| compound | space group | case | method | calculated band gap [eV] | measured |
|---|---|---|---|---|---|
| NbPdS6Ta | - | two-dimensional crystal | r2SCAN+rVV10 | 0.0 | - |
| HfZrO4 | Pc | -1.5% biaxial strain in the (001) plane | r²SCAN | 4.5 | - |
| GaInS2 | P-6m2 | - | PBE+D4 | 0.8 | - |
| Na2YAuF6 | Fm-3m | - | HSE | 2.5 | - |
| Fe2PtPd | Cmmm | - | LDA (VWN) | 0.0 | - |
| RhCoAl2 | P4/mmm | +1.5% uniaxial strain along [100], other dimensions held | LDA | 0.0 | - |
| Al3GaN4 | Pm-3m | at a pressure of 6 GPa | HSE06@PBE | 3.4 | Al0.75Ga0.25N (alloy, wurtzite, P63mc): band gap = 5.25 eV (film, 300 K, deep-UV photoluminescence) |
| Th2Sb2SeO | P21/m | at 3 GPa | r²SCAN | 0.0 | - |
| NaGaSSe | - | sheet | HSE | 0.0 | - |
| CuGaSeTe | P3m1 | - | GGA-PBEsol | 0.0 | CuGaSeTe (I-42d): band gap = 1.4 eV (film, optical transmittance and reflectance) |
| rutile GeO2 | P4_2/mnm | starting from orthorhombic Pnnm | PBE0 | 3.5 | band gap = 4.68 eV (rutile) |
| BaO6PbTi2 | I4mm | - | optB86b-vdW | 2.1 | - |
| S2SeSn4Te | Pm | biaxially strained by -0.5% in the (100) plane | PBE0@PBE | 1.4 | - |
| B2 MnRh | - | biaxially strained by +2% in the (001) plane | revPBE | 0.0 | - |
| AlBN2 | P-4m2 | biaxially strained by -1% in the (100) plane | r²SCAN | 3.5 | - |
| Bi2O2Se | I4/mmm | at a pressure of 3 GPa | HSE06@PBE | 1.2 | - |